First-principles data

[r2SCAN] monoclinic silver plumbite [C2/c, #15], (010) biaxial strain, ε = +2.4%: cell length a = 8.876 Å, cell length b = 8.596 Å, lattice parameter c = 6.231 Å, D_calc = 8.448 g/cc, mean nearest-neighbour distance = 2.133 Å, smallest first-neighbour distance of silver = 2.101 Å; vs experimental value: Ag2PbO2 (C2/c): b = 8.704 Å (crystal structure refinement, on the paper's own axes)
[PET-MAD-S 1.6 (machine-learned potential)] CsNaCdS2 [P3m1]: E_f = -1.2 eV atom⁻¹